First-principles data

With DFT-r2SCAN, we obtain for hcp technetium a formation energy of 0.00 eV/atom.

Calculations on As2S (Pmmn) with r2SCAN+rVV10 yield a formation energy of -0.04 eV/atom.

Calculations on intermetallic Nb2Ni3ZnSn3 (I-4m2) with DFT-r2SCAN yield a formation energy of -0.24 eV/atom.

With DFT-PBE, we obtain for Sr2Mn2N3 (strontium manganese nitride) (C2/c) a formation energy of -0.58 eV/atom.

With DFT-r2SCAN, we obtain for intermetallic LaCu4Al2 (I4/mmm) a formation energy of -0.32 eV/atom.

Calculations on Na8Cd3S7 (sodium cadmium sulfide) (Imm2) with DFT-r2SCAN yield a formation energy of -1.10 eV/atom.

With DFT-r2SCAN, we obtain for Ac7B2N9 (P3) a formation energy of -1.36 eV/atom.

With r2SCAN+rVV10, we obtain for K3Ag2Te6 (I4/mmm) a formation energy of -0.60 eV/atom.

With HSEsol, we obtain for NaCdSb (P63/mmc) a formation energy of -0.34 eV/atom.

With DFT-r2SCAN, we obtain for LiBaNpN3 (lithium barium neptunium nitride) (Cmcm) a formation energy of -1.19 eV/atom.

Calculations on TaNbS (tantalum niobium sulfide) (P4mm) with r2SCAN+rVV10 yield a formation energy of -0.74 eV/atom.

With DFT-r2SCAN, we obtain for lithium cuprate (Li2CuO2) (C2/c) a formation energy of -1.44 eV/atom. Experimentally, Li2CuO2 (Immm) has a formation enthalpy of -780.6 kJ/mol (powder, 298 K, HCl solution calorimetry at room temperature).